First-principles data

Formula; Symmetry; System; experiment; Theory; Remark; Result
CsCl-type rhodium aluminide; -; -; -; GGA-PBEsol; -; "density of states within about 0.2 eV of the Fermi level 0.259 states/eV per atom; mean Fermi velocity 5.243 10⁵ m/s; shear modulus (Hill average) 100.2 GPa; Young's modulus (Hill average) 260.0 GPa; elastic constant C11 315.1 GPa; elastic constant C12 162.0 GPa"
ZrVS4; P-6m2; +1% biaxial strain in the (0001) plane; -; DFT-LDA; -; "density of states within about 0.2 eV of the Fermi level 0.486 states/eV per atom; spin polarisation near the Fermi level -44.74 %; largest spin moment on one atom 0.499 μB"
rhombohedral bismuth; R-3m, #166; -; -; r2SCAN meta-GGA; doubtful; density of states within about 0.2 eV of the Fermi level 0.064 states/eV per atom
Mo2TiSe6; P-3m1, #164; -; -; optB88-vdW; -; density of states within about 0.2 eV of the Fermi level 0.440 states/eV per atom
ScWPt2; Amm2, #38; -; -; AM05; -; "density of states within about 0.2 eV of the Fermi level 0.481 states/eV per atom; mean Fermi velocity 2.916 10⁵ m/s"
Hf2Zr3CN4; I4mm, #107; +2% axial strain in the [110] direction; -; revTPSS; -; density of states within about 0.2 eV of the Fermi level 0.304 states/eV per atom
rock-salt hafnium nitride; Fm-3m, #225; -; shear modulus = 202 GPa (cubic), Young's modulus = 411 GPa (rock salt), C11 = 679 GPa (rock salt), C12 = 119 GPa (295 K, neutron scattering); MS2; -; "density of states within about 0.2 eV of the Fermi level 0.296 states/eV per atom; mean Fermi velocity 11.14 10⁵ m/s; shear modulus (Hill average) 168.1 GPa; Young's modulus (Hill average) 423.7 GPa; elastic constant C11 646.9 GPa; elastic constant C12 118.6 GPa"
Ti4WC2N3; R3m, #160; -; -; r2SCAN meta-GGA; -; density of states within about 0.2 eV of the Fermi level 0.404 states/eV per atom
HfMo2Cr; P2/m, #10; shear strain of +3.38% between the [010] and [100] directions; -; GGA-PBEsol; -; "density of states within about 0.2 eV of the Fermi level 0.842 states/eV per atom; mean Fermi velocity 4.416 10⁵ m/s; energy relative to the unstrained cell 4.495 meV/atom; shear stress 2.824 GPa"
Nb2Te3Se; -; sheet; -; DFT-LDA; -; density of states within about 0.2 eV of the Fermi level 0.775 states/eV per atom
NiCu5; C2/m, #12; -; -; WC; -; density of states within about 0.2 eV of the Fermi level 0.422 states/eV per atom
ZnRuP2; R3m; +2.4% biaxial strain in the (0001) plane; -; GGA-PBEsol; -; "density of states within about 0.2 eV of the Fermi level 0.817 states/eV per atom; mean Fermi velocity 3.304 10⁵ m/s; energy relative to the unstrained cell 10.41 meV/atom; mean in-plane stress, positive in tension 3.532 GPa"
Ge8SiC; Imm2, #44; shear strain of +1.12% between the [100] and [010] directions; -; GFN1-xTB (tight binding); -; "density of states within about 0.2 eV of the Fermi level 0.057 states/eV per atom; energy relative to the unstrained cell 0.260 meV/atom; shear stress 0.344 GPa"
Ca2BiTaO6; P4/mmm, #123; -; -; BLYP; -; density of states within about 0.2 eV of the Fermi level 0.084 states/eV per atom
γ-molybdenum monocarbide; -; -; -; RPBE; -; "density of states within about 0.2 eV of the Fermi level 0.211 states/eV per atom; mean Fermi velocity 5.650 10⁵ m/s; Drude plasma energy (mean over directions) 4.274 eV; Drude plasma energy (in the basal plane) 4.429 eV; Drude plasma energy (along c) 3.946 eV; resistivity times mean free path, ρλ (mean over directions) 16.18 10⁻¹⁶ Ω m²"
MoReTe4; P-6m2, #187; 2 GPa; -; SCAN; -; density of states within about 0.2 eV of the Fermi level 0.590 states/eV per atom